Calculated properties

formula, space group, case, functional, remark, result, experiment
Cs24Pr7AlO24, Cm, -, r²SCAN0, 4f levels left out, calculated band-gap energy 4.12 eV, -
Y4In2O, P2_1/m, -, r2SCAN meta-GGA, -, heat of formation -1.30 eV per atom, -
Ni7GaSi16, Fm-3m, -, r2SCAN meta-GGA, -, cell volume per atom 13.6 Å^3/atom, -
CaGa5, P6/mmm, (11-22)-oriented surface, r²SCAN+rVV10, -, E_surf 0.59 J/m2, -
NaMgAs, P4/nmm, -, r²SCAN+rVV10, -, calculated E_g^dir 1.70 eV, -
copper chromate, Cmcm, -, r²SCAN+U, -, heat of formation -1.36 eV per atom, -
Mn7Fe, Im-3m, -, r2SCAN meta-GGA, -, shear modulus μ 59 GPa; modulus of elasticity 147 GPa, -
CrSi, P213, -, HSE06 hybrid DFT, -, calculated band-gap energy 0.00 eV, "band gap = 0 eV (metallic, no gap)"
kawazulite (Bi2Te2Se), -, -, HSE06 hybrid DFT, -, calculated E_g^dir 0.76 eV; calculated energy gap including spin-orbit interaction 0.19 eV, "band gap = 0.3 eV, band gap = 0.3 eV (n-type)"
Sc5AsS4, C2/m, -, r2SCAN meta-GGA, -, density 3.89 g/cm³; energy above the lowest-energy combination of other phases 13 meV/atom; atomisation energy per atom 5.50 eV per atom; density of states at the Fermi energy 0.48 per eV per atom, -
Cd(SH)Cl, P6_3mc, -, r²SCAN+rVV10, -, cell volume per atom 20.1 Å^3/atom, -
IrCu, P4/nmm, -, r2SCAN meta-GGA, -, cell volume per atom 12.9 Å^3/atom, -
T2-MgAl2C2, P-3m1, -, evGW0 from r²SCAN, -, E_g^dir (evGW₀) 4.19 eV, -
Ru3IrO8, Immm, -, r2SCAN meta-GGA, -, bulk modulus K 265 GPa, -
MoRuP, Pnma, (100) surface, r2SCAN meta-GGA, -, E_surf 2.33 J/m2, -
barium aluminosilicate, P-3, -, r2SCAN meta-GGA, -, bulk modulus K 89 GPa, -
CdZnGe2P4, I-4, (103)-oriented surface, r2SCAN meta-GGA, may be polar, E_surf 0.85 J/m2, -
Sc2PdCu, P4/mmm, (102)-oriented surface, r2SCAN meta-GGA, -, E_surf 1.34 J/m2, -
Ba2ThO4, Pbam, -, r2SCAN meta-GGA, -, cell volume per atom 19.3 Å^3/atom, -
cubic BZO, Pm-3m, -, HSE06 hybrid DFT, -, calculated E_g^dir 4.98 eV; calculated energy gap including spin-orbit interaction 4.68 eV, "smallest direct gap = 5.3 eV (cubic perovskite, Gamma-Gamma), band gap = 4.76 eV (cubic perovskite, UV-visible transmittance)"
RbAu3Se2, P-3m1, (0001)-oriented surface, r2SCAN meta-GGA, -, E_surf 0.14 J/m2, -
Li4C3, C2/m, element: C, r2SCAN meta-GGA, -, average C 1s screening shift -0.01 eV, -
Ba2LaInSe5, Cmc2_1, neutral vacancy on the Se sublattice, r²SCAN+rVV10, -, vacancy-induced change in total magnetic moment 0.00 μB, -
AgCuVO4, Pnma, -, r²SCAN+U, -, net spin moment 0.00 μ_B/atom, -
Y2BiO2, I4/mmm, (101)-oriented surface, r²SCAN+rVV10, -, WF 4.02 eV, -
Sc2Rh3Ga, P-3m1, -, r2SCAN meta-GGA, -, bulk modulus K 169 GPa, -
TaCo2B2, C2/m, -, r2SCAN meta-GGA, the magnetic order is undecided, "maximum local magnetic moment 0.89 μB; magnetic polarization J 0.40 T; abs((N_↑ − N_↓)/(N_↑ + N_↓)) at E_F 24 %; lowest energy among non-FM spin configurations, referenced to FM 0.0 meV per magnetic atom", -
Sr2Ag2Al, Immm, "neutral vacancy on the Sr sublattice, Sr-rich chemical potentials", r2SCAN meta-GGA, -, defect formation energy 1.98 eV, -
FeSi-type ruthenium monosilicide, P2_13, interstitial H atom, "r²SCAN, against HSE06's band edges", -, "E_f(H_i⁺, E_F = E_VBM) 1.11 eV", -
Sr2WO5, Pnma, atoms: as cut, G0W0 from r²SCAN, -, calculated G₀W₀ gap 4.92 eV, "Sr2WO5 (Pna21): band gap = 4.0 eV (powder, UV-vis diffuse reflectance)"
Ru7B3, P6_3mc, temperature: 1600, PET-MAD, -, "max(α_a, α_b, α_c) − min(α_a, α_b, α_c) for 300–1600 K (MD, universal ML potential) 2.3 ppm/°C", -
InSbSe3, Cmc21, -, r²SCAN+rVV10, -, heat of formation -0.47 eV per atom, -